DFT results

Q: What does r²SCAN give for BaAu2GaGe (space group I-4m2) (-0.75% biaxial strain in the (110) plane)?
A: The strain component in the direction normal to (110) is 1.055 %.

Task: estimate the r²SCAN result for RhSi2 (space group Fm-3m).
Answer: electron mean free path (EMFP) at 300 K 4.948 nm

Task: estimate the r²SCAN result for orthorhombic ZnMg7O8 (space group Pmmm).
Answer: direction-averaged lattice contribution to the thermal conductivity at 300 K 23.06 W/mK and mean phonon thermal conductivity κph at 300 K, excluding phonon-isotope scattering 24.23 W/mK

Q: What does optB88-vdW give for trigonal MoTiP2 (space group P-3m1)?
A: The near-Fermi-level density of states (DOS, window half-width ≈ 0.2 eV) is 0.515 states/eV per atom and the ⟨vF⟩ is 2.967 10⁵ m/s.

Q: What does HSE06 give for K6Hg3O (space group C2/m) (at 1 GPa)?
A: The mean atomic volume is 36 A^3/atom.

When SnAu (P63/mmc) is measured, the volume is 22.35 Å³/atom (diffraction).
Task: estimate the GGA-PBEsol result for hexagonal SnAu (space group P-6m2).
Answer: mean atomic volume 24 A^3/atom

Task: estimate the r²SCAN result for orthorhombic NiIrW2 (space group Pmm2).
Answer: a-axis length 2.726 Å, lattice constant b 4.349 Å, c lattice constant 4.753 Å, ρ 18.23 g/cm³ and ⟨dNN⟩ 2.669 Å

Q: What does MACE-MPA-0+D3(BJ) (machine-learned potential) give for In3Ga2P3As2 (space group Imm2) (-1% biaxial strain in the (001) plane)?
A: The lowest ω_opt(Γ) (< 0 if imaginary) is 50.78 cm^-1.

Task: estimate the PET-MAD-S 1.6 (machine-learned potential) result for triclinic InAlTeS5 (space group P1) (remark: doubtful: this method may have relaxed the cell to another structure than the given one).
Answer: G_VRH 9.80 GPa and E_VRH 23.79 GPa

Task: estimate the AFQMC result for tetragonal BaHN (space group I4mm).
Answer: atomisation energy per atom 3.738 eV/atom

Q: What does r²SCAN give for Na2CaCl4 (space group Cmmm)?
A: The ρ is 2.077 g/cm³, the ⟨dNN⟩ is 2.753 Å, the a-axis length is 7.917 Å, the lattice constant b is 11.41 Å, the c lattice constant is 4.033 Å and the average nearest-neighbor distance at the 6-coordinate Ca site is 2.726 Å.

Q: What does GGA-PBEsol give for EuOF (space group R-3m)?
A: The near-Fermi-level density of states (DOS, window half-width ≈ 0.2 eV) is 1.581 states/eV per atom, the spin polarization near the Fermi level is 100 % and the highest spin magnetic moment among all atomic sites is 6.050 μ_B.